DFT results

Compound  Space group  lab value  Functional  Electronic contribution to the dielectric constant from r2SCAN
MgHgSe2  Pmn21  -  r2SCAN meta-GGA  6.76
HfS$_2$  Pnma, No. 62  HfS2 (P-3m1): electronic permittivity = 6.3 (in the basal plane, FTIR micro-reflectance)  r2SCAN meta-GGA  11.04
Al$_4$GaSb$_5$  Imm2, No. 44  -  r2SCAN meta-GGA  11.01
Ca3Ta6O11  P-3m1  -  r2SCAN meta-GGA  6.28
BiAlB$_2$O$_6$  R$\bar{3}$, No. 148  -  r2SCAN meta-GGA  3.91
defect chalcopyrite Ga$_2$CdTe$_4$  -  -  r2SCAN meta-GGA  8.48
α-V$_2$Zn$_2$O$_7$  C2/c, No. 15  -  r2SCAN meta-GGA  4.21
Cu2ZnSiTeSe3  Cm  -  r2SCAN meta-GGA  9.10